Calculated properties

| Formula | Symmetry | Case | Theory | Remark | Result | observed |
|---|---|---|---|---|---|---|
| magnesium iron fluoride (MgFe2F6) | Pnnm | temperature: 300 | Boltzmann equation in r2SCAN+U | without scattering by spins | average lattice thermal conductivity at 300 K from the Boltzmann transport equation with r2SCAN+U 3.72 W m⁻¹ K⁻¹; lattice thermal conductivity along the least conductive direction at 300 K (r2SCAN+U) 1.41 W m⁻¹ K⁻¹; lattice thermal conductivity anisotropy κ_max/κ_min at 300 K (r2SCAN+U) 5 | - |
| sodium cuprate(III) | C2/m | temperature: 300 | Boltzmann equation in r2SCAN+U | - | average lattice thermal conductivity at 300 K from the Boltzmann transport equation with r2SCAN+U 18.95 W m⁻¹ K⁻¹; lattice thermal conductivity along the least conductive direction at 300 K (r2SCAN+U) 5.62 W m⁻¹ K⁻¹; lattice thermal conductivity anisotropy κ_max/κ_min at 300 K (r2SCAN+U) 7.3; mode-averaged phonon linewidth normalized by frequency at 300 K in r2SCAN with a Hubbard U correction 1.8 %; κC/(κP + κC) at T = 300 K (r2SCAN+U phonon BTE) 1.00 % | - |
| gallium molybdenum oxide (GaMoO3) | P63/mmc | temperature: 300 | Boltzmann equation in r2SCAN+U | without scattering by spins | average lattice thermal conductivity at 300 K from the Boltzmann transport equation with r2SCAN+U 51.19 W m⁻¹ K⁻¹; lattice thermal conductivity along the least conductive direction at 300 K (r2SCAN+U) 43.79 W m⁻¹ K⁻¹; lattice thermal conductivity anisotropy κ_max/κ_min at 300 K (r2SCAN+U) 1.3 | - |
| CuBO2 | I-4m2 | temperature: 300, grain: 20 | Boltzmann equation in r2SCAN+U | - | average lattice thermal conductivity at 300 K from the Boltzmann transport equation with r2SCAN+U 93.32 W m⁻¹ K⁻¹; smallest principal value of the lattice thermal conductivity tensor at 300 K from the Boltzmann transport equation with r²SCAN+U 53.76 W m⁻¹ K⁻¹; κL,max/κL,min at 300 K from the r²SCAN+U phonon BTE 2.10; average phonon linewidth-to-frequency ratio at 300 K from the Boltzmann transport equation with r2SCAN+U 0.66 %; κC/(κP + κC) at T = 300 K (r2SCAN+U phonon BTE) 0.27 %; mean phonon thermal conductivity κph at 300 K and 20 nm grain size calculated using r2SCAN with a Hubbard U correction 27.4 W m⁻¹ K⁻¹ | - |
| magnesium vanadium oxide (MgVO2) | R-3m | temperature: 300, grain: 20 | Boltzmann equation in r2SCAN+U | without scattering by spins | average lattice thermal conductivity at 300 K from the Boltzmann transport equation with r2SCAN+U 37.22 W m⁻¹ K⁻¹; smallest principal value of the lattice thermal conductivity tensor at 300 K from the Boltzmann transport equation with r²SCAN+U 30.72 W m⁻¹ K⁻¹; κL,max/κL,min at 300 K from the r²SCAN+U phonon BTE 1.32; mean phonon thermal conductivity κph at 300 K and 20 nm grain size calculated using r2SCAN with a Hubbard U correction 13.2 W m⁻¹ K⁻¹ | - |
| F6MoNbO2 | C2 | temperature: 300 | Boltzmann equation in r2SCAN+U+rVV10 | without scattering by spins | average lattice thermal conductivity at 300 K from the Boltzmann transport equation with r2SCAN+U 4.38 W m⁻¹ K⁻¹; lattice thermal conductivity along the least conductive direction at 300 K (dispersion-corrected r2SCAN+U) 1.76 W m⁻¹ K⁻¹; κL,max/κL,min at 300 K from the r²SCAN+U phonon BTE 3.76 | - |
| lithium vanadium oxyfluoride | P-3m1 | temperature: 300 | Boltzmann equation in r2SCAN+U | without scattering by spins | average lattice thermal conductivity at 300 K from the Boltzmann transport equation with r2SCAN+U 7.55 W m⁻¹ K⁻¹; lattice thermal conductivity along the least conductive direction at 300 K (r2SCAN+U) 3.51 W m⁻¹ K⁻¹; lattice thermal conductivity anisotropy κ_max/κ_min at 300 K (r2SCAN+U) 2.8 | - |
| LiFe2GaRh2O8 | P43212 | temperature: 300, grain: 50 | Boltzmann equation in r2SCAN+U | without scattering by spins | average lattice thermal conductivity at 300 K from the Boltzmann transport equation with r2SCAN+U 20.24 W m⁻¹ K⁻¹; smallest principal value of the lattice thermal conductivity tensor at 300 K from the Boltzmann transport equation with r²SCAN+U 20.10 W m⁻¹ K⁻¹; κL,max/κL,min at 300 K from the r²SCAN+U phonon BTE 1.02; mean phonon thermal conductivity κph at 300 K and 50 nm grain size calculated using r2SCAN with a Hubbard U correction 4.5 W m⁻¹ K⁻¹ | - |
| cadmium manganese aluminum fluoride (CdMnAlF7) | P21/m | temperature: 300 | Boltzmann equation in r2SCAN+U | without scattering by spins | average lattice thermal conductivity at 300 K from the Boltzmann transport equation with r2SCAN+U 2.15 W m⁻¹ K⁻¹; lattice thermal conductivity along the least conductive direction at 300 K (r2SCAN+U) 1.55 W m⁻¹ K⁻¹; lattice thermal conductivity anisotropy κ_max/κ_min at 300 K (r2SCAN+U) 1.8 | - |
| vanadium(II) fluoride | Pnma | temperature: 300 | Boltzmann equation in r2SCAN+U | without scattering by spins | average lattice thermal conductivity at 300 K from the Boltzmann transport equation with r2SCAN+U 13.50 W m⁻¹ K⁻¹; lattice thermal conductivity along the least conductive direction at 300 K (r2SCAN+U) 6.97 W m⁻¹ K⁻¹; lattice thermal conductivity anisotropy κ_max/κ_min at 300 K (r2SCAN+U) 3.7 | - |
| sodium aluminum chromium oxide (NaAlCr4O8) | F-43m | temperature: 300 | Boltzmann equation in r2SCAN+U | without scattering by spins | average lattice thermal conductivity at 300 K from the Boltzmann transport equation with r2SCAN+U 24.75 W m⁻¹ K⁻¹; lattice thermal conductivity along the least conductive direction at 300 K (r2SCAN+U) 24.7 W m⁻¹ K⁻¹; κL,max/κL,min at 300 K from the r²SCAN+U phonon BTE 1.00 | - |
| barium copper oxide (BaCu2O4) | Fmmm | temperature: 300 | Boltzmann equation in r2SCAN+U | - | average lattice thermal conductivity at 300 K from the Boltzmann transport equation with r2SCAN+U 13.99 W m⁻¹ K⁻¹; lattice thermal conductivity along the least conductive direction at 300 K (r2SCAN+U) 4.05 W m⁻¹ K⁻¹; lattice thermal conductivity anisotropy κ_max/κ_min at 300 K (r2SCAN+U) 7.9; mode-averaged phonon linewidth normalized by frequency at 300 K in r2SCAN with a Hubbard U correction 1.4 %; κC/(κP + κC) at T = 300 K (r2SCAN+U phonon BTE) 2.08 % | - |
| copper beryllium oxide (Cu2BeO2) | I4/mmm | temperature: 300, grain: 20 | Boltzmann equation in r2SCAN+U | - | average lattice thermal conductivity at 300 K from the Boltzmann transport equation with r2SCAN+U 22.75 W m⁻¹ K⁻¹; smallest principal value of the lattice thermal conductivity tensor at 300 K from the Boltzmann transport equation with r²SCAN+U 19.88 W m⁻¹ K⁻¹; κL,max/κL,min at 300 K from the r²SCAN+U phonon BTE 1.43; average phonon linewidth-to-frequency ratio at 300 K from the Boltzmann transport equation with r2SCAN+U 1.23 %; κC/(κP + κC) at T = 300 K (r2SCAN+U phonon BTE) 0.79 %; mean phonon thermal conductivity κph at 300 K and 20 nm grain size calculated using r2SCAN with a Hubbard U correction 6.9 W m⁻¹ K⁻¹ | - |
| anatase titanium dioxide | I41/amd | temperature: 300 | Boltzmann equation in r2SCAN+U | - | average lattice thermal conductivity at 300 K from the Boltzmann transport equation with r2SCAN+U 11.63 W m⁻¹ K⁻¹; lattice thermal conductivity along the least conductive direction at 300 K (r2SCAN+U) 7.11 W m⁻¹ K⁻¹; lattice thermal conductivity anisotropy κ_max/κ_min at 300 K (r2SCAN+U) 2; mode-averaged phonon linewidth normalized by frequency at 300 K in r2SCAN with a Hubbard U correction 3.4 %; κC/(κP + κC) at T = 300 K (r2SCAN+U phonon BTE) 5.28 % | TiO2 (anatase, I41/amd): thermal conductivity = 5.7 W/(m K) (300 nm polycrystalline sputtered film, through-thickness, electrical conductivity below 3 S/m, pulsed light heating thermoreflectance) |
| wulfenite (lead molybdate) | - | temperature: 300 | Boltzmann equation in r2SCAN+U | - | average lattice thermal conductivity at 300 K from the Boltzmann transport equation with r2SCAN+U 1.33 W m⁻¹ K⁻¹; smallest principal value of the lattice thermal conductivity tensor at 300 K from the Boltzmann transport equation with r²SCAN+U 1.19 W m⁻¹ K⁻¹; κL,max/κL,min at 300 K from the r²SCAN+U phonon BTE 1.18; average phonon linewidth-to-frequency ratio at 300 K from the Boltzmann transport equation with r2SCAN+U 4.62 %; κC/(κP + κC) at T = 300 K (r2SCAN+U phonon BTE) 24.96 % | thermal conductivity = 1.5 W/(m K) (295 K, quoted from Pinnow et al.) |
| nickel oxide (Ni17O24) | P2/m | temperature: 300 | Boltzmann equation in r2SCAN+U | without scattering by spins | average lattice thermal conductivity at 300 K from the Boltzmann transport equation with r2SCAN+U 17.32 W m⁻¹ K⁻¹; lattice thermal conductivity along the least conductive direction at 300 K (r2SCAN+U) 8.35 W m⁻¹ K⁻¹; lattice thermal conductivity anisotropy κ_max/κ_min at 300 K (r2SCAN+U) 3.8 | - |
| Ni11O18 | C2/m | temperature: 300 | Boltzmann equation in r2SCAN+U | without scattering by spins | average lattice thermal conductivity at 300 K from the Boltzmann transport equation with r2SCAN+U 29.13 W m⁻¹ K⁻¹ | - |
| cesium hafnium vanadium oxide (CsHf2V3O12) | R-3c | temperature: 300 | Boltzmann equation in r2SCAN+U | - | average lattice thermal conductivity at 300 K from the Boltzmann transport equation with r2SCAN+U 0.98 W m⁻¹ K⁻¹; smallest principal value of the lattice thermal conductivity tensor at 300 K from the Boltzmann transport equation with r²SCAN+U 0.96 W m⁻¹ K⁻¹; κL,max/κL,min at 300 K from the r²SCAN+U phonon BTE 1.07; mode-averaged phonon linewidth normalized by frequency at 300 K in r2SCAN with a Hubbard U correction 6.5 %; r2SCAN+U coherence fraction κC/(κP + κC) at 300 K 53 % | - |
| sodium iron platinum oxide (NaFePtO4) | P2/m | temperature: 300 | Boltzmann equation in r2SCAN+U | without scattering by spins | average lattice thermal conductivity at 300 K from the Boltzmann transport equation with r2SCAN+U 12.17 W m⁻¹ K⁻¹; lattice thermal conductivity along the least conductive direction at 300 K (r2SCAN+U) 2.35 W m⁻¹ K⁻¹; lattice thermal conductivity anisotropy κ_max/κ_min at 300 K (r2SCAN+U) 9.9 | - |
| silver copper oxide (AgCu3O2) | R-3m | temperature: 300 | Boltzmann equation in r2SCAN+U | - | average lattice thermal conductivity at 300 K from the Boltzmann transport equation with r2SCAN+U 2.49 W m⁻¹ K⁻¹; smallest principal value of the lattice thermal conductivity tensor at 300 K from the Boltzmann transport equation with r²SCAN+U 2.10 W m⁻¹ K⁻¹; κL,max/κL,min at 300 K from the r²SCAN+U phonon BTE 1.55; average phonon linewidth-to-frequency ratio at 300 K from the Boltzmann transport equation with r2SCAN+U 3.39 %; κC/(κP + κC) at T = 300 K (r2SCAN+U phonon BTE) 6.91 % | - |
| Pt2VO6 | I4/m | temperature: 300, grain: 50 | Boltzmann equation in r2SCAN+U | without scattering by spins | average lattice thermal conductivity at 300 K from the Boltzmann transport equation with r2SCAN+U 33.64 W m⁻¹ K⁻¹; smallest principal value of the lattice thermal conductivity tensor at 300 K from the Boltzmann transport equation with r²SCAN+U 22.51 W m⁻¹ K⁻¹; κL,max/κL,min at 300 K from the r²SCAN+U phonon BTE 2.48; mean phonon thermal conductivity κph at 300 K and 50 nm grain size calculated using r2SCAN with a Hubbard U correction 7.9 W m⁻¹ K⁻¹ | - |
| calcium molybdenum oxide (CaMo2O4) | Pnma | temperature: 300 | Boltzmann equation in r2SCAN+U | without scattering by spins | average lattice thermal conductivity at 300 K from the Boltzmann transport equation with r2SCAN+U 9.74 W m⁻¹ K⁻¹; lattice thermal conductivity along the least conductive direction at 300 K (r2SCAN+U) 5.65 W m⁻¹ K⁻¹; lattice thermal conductivity anisotropy κ_max/κ_min at 300 K (r2SCAN+U) 2.7 | - |
| Cu2MgO4 | P2/m | temperature: 300 | Boltzmann equation in r2SCAN+U | - | average lattice thermal conductivity at 300 K from the Boltzmann transport equation with r2SCAN+U 26.85 W m⁻¹ K⁻¹; lattice thermal conductivity along the least conductive direction at 300 K (r2SCAN+U) 7.91 W m⁻¹ K⁻¹; lattice thermal conductivity anisotropy κ_max/κ_min at 300 K (r2SCAN+U) 7.9; mode-averaged phonon linewidth normalized by frequency at 300 K in r2SCAN with a Hubbard U correction 1.5 %; κC/(κP + κC) at T = 300 K (r2SCAN+U phonon BTE) 0.99 % | - |
| zinc platinum oxide (ZnPt3O7) | P2/m | temperature: 300 | Boltzmann equation in r2SCAN+U | - | average lattice thermal conductivity at 300 K from the Boltzmann transport equation with r2SCAN+U 26.71 W m⁻¹ K⁻¹; average phonon linewidth-to-frequency ratio at 300 K from the Boltzmann transport equation with r2SCAN+U 0.50 %; κC/(κP + κC) at T = 300 K (r2SCAN+U phonon BTE) 1.00 % | - |